First-principles data

[r2SCAN+rVV10] Tb2Ti2O5S2 (I4/mmm): mean atomic volume = 15 A^3/atom; vs expt.: volume = 14.89 Å³/atom (diffraction)
[AMSET without the carriers' screening of phonons (r2SCAN's bands fitted to HSE06's, with spin-orbit coupling)] CuGaGeTe4 (I-4): Seebeck coefficient calculated with AMSET at 600 K and a hole concentration of 10¹⁹ cm⁻³ = 351 μV K⁻¹, polar optical phonon scattering rate of holes in the pure crystal at 600 K = 31.2 per ps
[r2SCAN+rVV10] melilite-type Sr2ZnGe2OS6: incompressibility = 52 GPa
[r²SCAN] Th2Hg3Sn3 (Pmmm), (100) slab: γ_surf = 0.9 J/m²
[r²SCAN] BaCaO2 (Pnma): lattice contribution to the thermal conductivity at 300 K, maximized over direction (Boltzmann equation, r2SCAN functional) = 4.66 W m-1 K-1
[G0W0@r2SCAN] Ta2Be (I4/mcm): G0W0 electron lifetime at 2 eV = 6.3 fs, G0W0 electron inelastic scattering length at 2 eV = 2.8 nm, G0W0 electron inelastic scattering length at 5 eV = 0.7 nm, τh at 2 eV (G₀W₀) = 3.1 fs, G0W0 hole inelastic mean free path at 2 eV = 0.9 nm
[PBEsol, with HSE06's band energies] Rb3Ag3As2 (R-3m): hole momentum relaxation time = 5 fs, magnitude of the Seebeck coefficient at a hole concentration of 10¹⁸ cm⁻³ in that model = 610 μV K⁻¹, m*_DOS,h (HSE06 bands) = 2.09 m₀, weighted hole mobility μ(m*_DOS/me)^(3/2) = 23 cm²/(V s), μp in the basal plane of a uniaxial (tetragonal, trigonal or hexagonal) crystal = 7 cm²/(V s)
[r²SCAN] Zr2CAs (P63/mmc): E_f = -1.1 eV per atom
[r²SCAN] Pd4Ag3 (Immm), (015) slab: γ_surf = 1.4 J/m²
[r²SCAN] CdZnTeS (R3m), (11-20) slab: γ_surf = 0.0 J/m²
[r2SCAN+rVV10] Ca3Au2Bi (P-3m1), (0001) slab: WF = 2.8 eV
[r2SCAN+rVV10] Cs2SnAs2 (Ibam): E_f = -0.6 eV per atom